Simulation summary

compound & space group & case & theory & result & observed \\
\hline
scandium chromite & R-3, No. 148 & double counting: following, kelvin: 600 & PBEsol+DMFT at 600 K, paramagnetic & E_g (DMFT, paramagnetic) 3.0 eV; largest PM-state long-lived site magnetic moment along one axis calculated with DMFT 2.9 μ_B; maximum root-mean-square z component of the instantaneous local moment in DMFT 3.07 μ_B & - \\
Tm6O7Se2 & P-3m1 & - & r²SCAN & V/N 15 Å3/atom & - \\
K3Ag(PO4)2 & C2/m & - & r²SCAN & net magnetization 0.0 μ_B/atom & - \\
TlTaNiS3 & Cmcm, No. 63 & - & r2SCAN+rVV10 & incompressibility 61 GPa & - \\
orthorhombic CaMoO3 & - & - & r2SCAN+U & V/N 12 Å3/atom & volume 11.84 Å³/atom (diffraction) \\
Be11C4N2 & P-4m2, No. 115 & - & r²SCAN & mass per unit volume 2.53 g/cc; E_hull (compound itself excluded from the hull) 61 meV atom⁻¹; cohesive energy (E_coh) 5.31 eV/atom & - \\
Li2V5F12 & P312, No. 149 & - & PBE & V/N 12 Å3/atom & - \\
SrNi3 & R-3m, No. 166 & - & r²SCAN & V/N 15 Å3/atom & - \\
KFeI4 & I41/a, No. 88 & - & r2SCAN+U & V/N 44 Å3/atom & - \\
KNaTiF6 & P4/nmm, No. 129 & - & r²SCAN & net magnetization 0.0 μ_B/atom & - \\
AgCo2Cl6 & P21/m, No. 11 & - & r2SCAN+U & V/N 23 Å3/atom & - \\
GaTe3Br3 & C2/m & no spin & r2SCAN+D4 & enthalpy of formation -0.5 eV/atom & - \\
Na4AgHgF8 & I4/mmm, No. 139 & - & r²SCAN & V/N 14 Å3/atom & - \\
KGeP & P63mc, No. 186 & - & HSE06 & calculated band gap 1.4 eV & - \\
BiF3 & Fm-3m & - & r²SCAN & V/N 12 Å3/atom & volume 12.10 Å³/atom (295 K, diffraction) \\
CoFe2RuO6 & R3, No. 146 & - & r2SCAN+U & net magnetization 0.5 μ_B/atom & - \\